Computed values

When WSi2 (hexagonal, P6222) is measured, the band gap is 0.4 eV (film, from temperature dependence of resistivity, resistivity versus temperature). When hexagonal WSi2 (P6222) is calculated with GGA-PBEsol, the calculated band-gap energy is 0.00 eV.

When C$_{6}$O$_{2}$N$_{4}$F$_{6}$ (P2$_{1}$/c) is calculated with r2SCAN+rVV10, the calculated band-gap energy is 4.46 eV.

When SnSe (Pnma) is measured, the band gap is 0.9 eV (approximate). We ran HSE on rock-salt tin selenide (remark: without spin-orbit coupling) and found that its calculated band-gap energy is 0.00 eV.

When chalcopyrite BeSnAs2 (I-42d) is calculated with DD-r2SCANH with spin-orbit coupling, the calculated band-gap energy is 1.24 eV.

We ran rev-vdW-DF2 on Mo$_{5}$Nb (Cmmm) and found that its calculated band-gap energy is 0.00 eV.

We ran HSE on CsPN$_{2}$ (Cmce) and found that its calculated band-gap energy is 4.06 eV.

When Ca2SnO4 (Pbam) is measured, the band gap is 5.05 eV. When calcium orthostannate (Pbam) is calculated with r²SCAN, the calculated band-gap energy is 3.52 eV.

We ran r2SCAN+rVV10 on cesium tellurite (P321) and found that its calculated band-gap energy is 3.82 eV.

In experiments on AgAlSe2 (I-42d), the band gap is 2.55 eV. We ran HSE on chalcopyrite AgAlSe2 (I-42d) and found that its calculated band-gap energy is 2.30 eV.

We ran r²SCAN on PbNb8O14 (Pbam) and found that its calculated band-gap energy is 0.36 eV.

When In3AlP4 (alloy, P63mc) is measured, the band gap is 2.05 eV (nanostructure, 300 K, cathodoluminescence). When In3AlP4 (I-42m) is calculated with DD-r2SCANH with spin-orbit coupling, the calculated band-gap energy is 2.16 eV.

We ran TASK on TiLiRbF$_{6}$ (P2$_{1}$/c) and found that its calculated band-gap energy is 5.91 eV.

We ran HSE on Ca$_{3}$Na$_{2}$I$_{8}$ (R$\bar{3}$m) and found that its calculated band-gap energy is 4.94 eV.

We ran HSE on SnZn$_{2}$SiP$_{4}$ (I$\bar{4}$) and found that its calculated band-gap energy is 1.95 eV.

We ran r2SCAN+rVV10 on Ru2PrGe2 (I4/mmm) (remark: 4f levels left out) and found that its calculated band-gap energy is 0.00 eV.

We ran DD-RSH-CAM with spin-orbit coupling on Cu$_{2}$BaO$_{2}$ (I4$_{1}$/amd) and found that its calculated band-gap energy is 3.52 eV.

When Cd$_{3}$Th (P6$_{3}$/mmc) is calculated with r²SCAN, the calculated band-gap energy is 0.00 eV.

We ran HSE on InB$_{3}$O$_{6}$ (C2) and found that its calculated band-gap energy is 5.27 eV.

When Na4PbSi2Se6 (C2) is calculated with HSE, the calculated band-gap energy is 2.72 eV.

When sodium trivanadate (P2$_{1}$/m) is calculated with r2SCAN+rVV10, the calculated band-gap energy is 1.93 eV.

When Zn$_{4}$Te$_{3}$Se (R3m) is calculated with HSE, the calculated band-gap energy is 1.58 eV.

Experimentally, ZnAl2Se4 (I-4) has a band gap of 3.52 eV (13 K, optical energy gap). We ran HSE on ZnAl2Se4 (Fd-3m) and found that its calculated band-gap energy is 2.50 eV.

When VMnO$_{4}$ (Cmcm) is calculated with HSE, the calculated band-gap energy is 2.82 eV.

When BaH2 (Pnma) is calculated with r²SCAN, the calculated band-gap energy is 3.29 eV.